Calculated properties

formula  space group  functional  calculated minimum vertical gap between the valence and conduction bands [eV]  experiment
zinc blende MgTe  -  DFT-r2SCAN  3.08  band gap 3.5 eV (quoted in the Experimental column of Table 1)
CaGeO$_3$ wollastonite  P-1, No. 2  DFT-HSE06  5.51  -